Computed values

With DFT-HSE06, we obtain for a (010) slab of Y₂Ni₂Ga [Immm] (7.9 Å thick) (remark: doubtful: it includes the strain energy of another functional's geometry) a surface energy of 1.39 J/m2.

With DFT-PBEsol, we obtain for Fe₂PtPdNi₂ [P4/mmm] a density of states within about 0.2 eV of the Fermi level of 1.086 states/eV per atom, a spin polarisation near the Fermi level of -58.82 %, a shear modulus (Hill average) of 89.55 GPa, a Young's modulus (Hill average) of 236.4 GPa, an elastic constant C11 of 381.2 GPa and an elastic constant C12 of 102.5 GPa.

Calculations on a (001) slab of BaPd₄Ge₄ [I4/m] (9.5 Å thick) with DFT-HSE06 (remark: doubtful: it includes the strain energy of another functional's geometry) yield a surface energy of 0.70 J/m2.

Calculations on the (110) surface of Ti5Ni3 [P4/mmm] (10.5 Å film) with DFT-HSE06 yield a density of states within about 0.2 eV of the Fermi level of 0.641 states/eV per atom.

Calculations on Co₂ZnSi [Fm3̄m] with MACE-MPA-0 (machine-learned potential) yield a bulk modulus of 209 GPa.

With DFT-PBEsol, we obtain for Sc₂O₃ [R3̄c] a volume of 11.5 Å³/atom. When Sc2O3 (Ia-3) is measured, the volume is 11.80 Å³/atom (diffraction).

Calculations on a (100) slab of CaNiRuGe₂ [I4̄m2] (8.0 Å thick) with DFT-PBEsol yield a surface energy of 1.60 J/m2.

With DFT-HSE06, we obtain for Pb_P in skutterudite IrP₃ (on 1 of 24 sublattice sites) a substitution energy of 3.45 eV.

Calculations on a (100) slab of MgIrP [Pnma] (9.5 Å thick) with PET-OMat-S (machine-learned potential) yield a surface energy of 1.16 J/m2.

Calculations on Ta_Zr (site 2 of 2) in ZrSnS₃Se [P3m1] (on 1 of 6 sublattice sites) with SevenNet-0+D3(BJ) (machine-learned potential) yield a substitution energy of 1.63 eV.

With PBEsol+SOC, we obtain for a (0001) film of Fe2Co3 (about 8 Å thick ({111} on the underlying cubic axes), with Mn for the outermost Co) a calculated band gap of 0.00 eV.

Calculations on AsSCl [P3m1] with rVV10 yield a hole mass (harmonic mean over directions) of 0.961 m_e, a shear modulus (Hill average) of 16.50 GPa, a Young's modulus (Hill average) of 42.36 GPa, an elastic constant C11 of 84.75 GPa, an elastic constant C12 of 31.80 GPa and an elastic constant C13 of 14.37 GPa.

Calculations on a (100) slab of Nb₆WPt [I4/mmm] (11.4 Å thick) with WC (remark: doubtful: it includes the strain energy of another functional's geometry) yield a surface energy of 2.52 J/m2.

Calculations on the (001) surface of TlCO2H [Pnna] (5.8 Å film) with WC yield a calculated band gap of 2.89 eV.

Calculations on a (100) slab of Si₂CGe [C2] (12.0 Å thick) with DFT-r2SCAN yield a surface energy of 1.17 J/m2.

Calculations on In_Sr (site 2 of 2) in pseudowollastonite-type SrSiO₃ (on 1 of 6 sublattice sites) with DFT-HSE06 yield a calculated widest gap near the Fermi level of 2.365 eV, a calculated gap between filled and empty levels of 1.526 eV, a net spin moment of the cell of 1 μB and a largest spin moment on one atom of 0.238 μB.

Calculations on a neutral Te-on-Pd antisite in Pd2Te3 [R-3m] (35-atom cell) with rVV10 yield a density of states within about 0.4 eV of the Fermi level of 0.542 states/eV per atom.

Calculations on Ni₃InBi [P6̄m2] with DFT-PBEsol yield a density of states within about 0.2 eV of the Fermi level of 0.621 states/eV per atom, a shear modulus (Hill average) of 44.04 GPa, a Young's modulus (Hill average) of 118.5 GPa, an elastic constant C11 of 191.4 GPa, an elastic constant C12 of 133.4 GPa and an elastic constant C13 of 64.13 GPa.

With SevenNet-l3i5 (machine-learned potential), we obtain for the (001) surface of Mg3PdIn [C2/m] (8.7 Å film) a surface energy of 0.41 J/m2.

With DFT-HSE06, we obtain for Cs₂LiSb [Cmcm] a formation energy of -0.54 eV/atom.

Calculations on neutral v_O in PuO [R3̄m] (supercell of 28 atoms) with DFT-r2SCAN yield a net spin moment of the cell of 0.003 μB and a largest spin moment on one atom of 4.593 μB.

Calculations on As_Se in LiCu₂TaSe₄ [P4̄2m] (on 1 of 16 sublattice sites) with MACE-MPA-0 (machine-learned potential) yield a substitution energy of 1.58 eV.

Calculations on a (010) slab of Sc₅S₆ [C2/m] (16.3 Å thick) with DFT-HSE06 yield a density of states within about 0.2 eV of the Fermi level of 0.343 states/eV per atom.

With DFT-HSE06, we obtain for BaCuSi [P4/nmm] a calculated band gap of 0.00 eV.

With DFT (LDA), we obtain for Ba₃Sr₃Bi₂SbCl₃ [Cm] an electron effective mass of 0.19 m_e.

With DFT-r2SCAN, we obtain for Co₂Pt₂Ni₄SiGe₃ [I4mm] a density of states within about 0.4 eV of the Fermi level of 0.747 states/eV per atom and an energy of mixing from CoPtNi2Ge2 and CoPtNi2Si2 in the P4mm structure of 2.252 meV/atom.

With SevenNet-0+D3(BJ) (machine-learned potential), we obtain for Zn12SbAs7O24 [P1] a shear modulus (Hill average) of 14.41 GPa, a Young's modulus (Hill average) of 36.01 GPa, a highest zone-centre vibration of the computed cell of 751.6 cm⁻¹, an energy of mixing from Zn3As2O6 and Zn3Sb2O6 in the P21/c structure of 1.482 meV/atom, a Poisson's ratio (Hill average) of 0.249 and a longitudinal speed of sound in a polycrystal of 3.095 km/s.

With GAM, we obtain for ZrCd₃ [Pm3̄m] a density of states within about 0.4 eV of the Fermi level of 0.736 states/eV per atom.

With PET-OMAD-S (machine-learned potential), we obtain for a (0001) slab of Rh₂In₃ [P3̄m1] (5.5 Å thick) a surface energy of 1.09 J/m2.

With r²SCAN+rVV10, we obtain for Zr substituting for Y (site 2 of 2) in Y4ZnC2Bi [P-6m2] (1 in 16) a substitution energy of -0.62 eV.

Calculations on the (100) surface of SrRuGe3 [I4mm] (8.9 Å film) with r²SCAN+SOC yield a surface energy of 0.94 J/m2.

With r²SCAN+rVV10, we obtain for a (110) slab of Zr₂AgIn [P4/mmm] (8.8 Å thick) a work function of 3.95 eV.